formula  space group  system  functional  remark  result  experimental value
IrSi  Pm-3m  -  PW91  -  theoretical energy gap 0.00 eV  -
NaVS2  R-3m, #166  same cell size and shape as NaVSe2  PBEsol  -  mean nearest-neighbour distance 2.627 angstrom; mean distance d_avg of the 3 nearest atoms from the S site 2.497 angstrom  -
Se  P3121, #152  +1.5% equibiaxial strain in (0001)  PBE+D3(BJ)  -  mean atomic volume 25.0 Å^3/atom  unstrained Se (P3121): volume = 26.10 Å³/atom (diffraction)
Al3PAs2  Imm2, #44  -  LDA  -  harmonic mean of the directional hole effective masses 0.265 m₀  -
C15b Laves phase MgCu4Sn  -  under uniaxial strain of -0.75% in the [110] direction  PBE  -  crystallographic density D_x 7.435 g/cm³; mean nearest-neighbour distance 2.631 angstrom; shortest Cu–neighbor distance in the first coordination shell 2.477 angstrom; largest Cu–ligand distance in the first coordination shell 2.520 angstrom; ⟨ε_⊥⟩ 0.211 %  -
AlInO3  R-3, #148  -  PBEsol  -  average electron effective mass 0.27 m₀  -
Li4SrSe2I2  P4/mmm, #123  under uniaxial strain of +2% in the [110] direction  PBEsol  -  ⟨ε_⊥⟩ -0.508 %  -
In2Al2AsSb3  Pmm2, #25  -  PBEsol  -  cell length a 4.405 angstrom; b 4.426 angstrom; c-axis lattice parameter 12.36 angstrom; crystallographic density D_x 4.987 g/cm³; mean nearest-neighbour distance 2.650 angstrom; shortest In–neighbor distance in the first coordination shell 2.670 angstrom  -
Sc2InAlN4  P4/mmm, #123  -  vdW-DF-cx  -  E_f -1.48 eV per atom  -
FeRhGe  P-62m  +2.25% shear strain between [11-20] and [1-100]  PBEsol  -  density of states N(E) averaged over approximately E_F ± 0.2 eV 0.710 states/eV per atom; spin polarization near E_F -61.28 %; maximum atom-resolved spin moment 2.677 μB; strain energy 1.173 meV atom⁻¹; shear stress 1.186 GPa  -
Cd2SSe  P3m1, #156  -  PBEsol  -  theoretical energy gap 0.48 eV  -
AgNO3  R3m, #160  -  WC  -  mean atomic volume 12.1 Å^3/atom  AgNO3 (Pbca): volume = 12.97 Å³/atom (diffraction)
TiFeO3  R3c  +0.75% biaxial strain in the (0001) plane  PET-OMat-S (machine-learned potential)  -  mean atomic volume 11.0 Å^3/atom  unstrained TiFeO3 (R-3): volume = 10.53 Å³/atom (diffraction)
Ga5PAs4  I-4, #82  +0.75% equibiaxial strain in (001)  mBJ  -  theoretical lowest direct bandgap 1.387 eV  unstrained Ga5PAs4 (alloy, F-43m): band gap = 1.62 eV (300 K)
CdZnIn4O8  F-43m, #216  +2% equibiaxial strain in (110)  HSE06@PBE  -  theoretical energy gap 2.46 eV  -
NaNbO3  R3m, #160  -  PBE  -  total (electronic + ionic) dielectric constant 53.6  NaNbO3 (Pbcm): static permittivity = 260 (298 K, at 1 kHz)
Hf3ZrSe5Te3  Pm, #6  (001) biaxial strain, ε_∥ = -4.5%, ε_⊥ = 0  r²SCAN+rVV10  -  theoretical energy gap 0.00 eV  -
Zr3Si3N8  R3  -3% biaxial strain in the (0001) plane  PBEsol  -  theoretical energy gap 2.56 eV  -
MgCd2SnO4  Amm2  +2% uniaxial strain along [010]  PBE+D3(BJ)  -  harmonic mean of the directional hole effective masses 0.726 m₀; strain energy 0.511 meV atom⁻¹; uniaxial stress (tension positive) 1.116 GPa  -
D022 ZrAl3  -  same cell size and shape as ZrGa3  SCAN  -  density of states N(E) averaged over approximately E_F ± 0.2 eV 0.294 states/eV per atom  -
PbZnSTe  P4/mmm, #123  at 0.5 gigapascals  r2SCAN  -  density of states N(E) averaged over approximately E_F ± 0.2 eV 0.281 states/eV per atom; ⟨v_F⟩ 5.752 10⁵ m/s  -
WAl  P-6m2  on the lattice of TiAl  PBE  -  density of states N(E) averaged over approximately E_F ± 0.2 eV 0.647 states/eV per atom; ⟨v_F⟩ 5.973 10⁵ m/s  -
V4Mn2O9F3  Amm2  -  r2SCAN  -  maximum atom-resolved spin moment 3.870 μB  -
Li2PdH4  I4/mmm  +3% biaxial strain in the (001) plane  r2SCAN  -  mean atomic volume 9.9 Å^3/atom  -
wurtzite GaN  P63mc  +2.4% uniaxial strain along [1-100], other dimensions held  GFN1-xTB (tight binding)  without LO-TO splitting  maximum zone-center phonon frequency (no LO-TO splitting) 451 cm⁻¹  unstrained GaN (P63mc): highest zone-centre phonon = 692 cm⁻¹ (300 K, inelastic x-ray scattering)
hcp Co  P63/mmc, #194  -  PBE  -  C13 116.1 GPa; C33 406.3 GPa; C44 97.87 GPa; maximum atom-resolved spin moment 1.635 μB  C13 = 103 GPa (single crystal, 298 K), C33 = 358 GPa (hexagonal, 298 K), C44 = 75.5 GPa (hcp, single crystal, 298 K), ordered moment = 1.71 μB (powder, for Co)
MgZn2S3  Cc, #9  -  LDA  -  harmonic mean of the directional hole effective masses 0.441 m₀  -
fcc Nb  -  -  PBE  -  crystallographic density D_x 8.271 g/cm³; mean nearest-neighbour distance 2.977 angstrom; cell length a 4.210 angstrom; shortest interatomic distance involving Nb 2.977 angstrom  Nb (Im-3m): density = 8.6 g/cm³ (wire)
SnCSi6  P-42m  -  PBE  doubtful  C44 43.21 GPa; polycrystalline Poisson's ratio ν (Hill average) 0.284; Vickers hardness (empirical model) 6.889 GPa; longitudinal wave velocity of the polycrystalline aggregate 6.797 km s⁻¹; v_t (polycrystal) 3.735 km s⁻¹; Debye temperature derived from elastic moduli 464.6 K  -
PbSiAs2  -  2D form  rSCAN  doubtful  IP 4.09 eV  -
MnVP2  P-3m1  -  vdW-DF-cx  -  density of states N(E) averaged over approximately E_F ± 0.2 eV 0.753 states/eV per atom; ⟨v_F⟩ 2.469 10⁵ m/s; spin polarization near E_F -1.04 %; maximum atom-resolved spin moment 1.706 μB  -
W3MoO12  P4/mmm, #123  -  PBE  -  E_f -2.08 eV per atom  -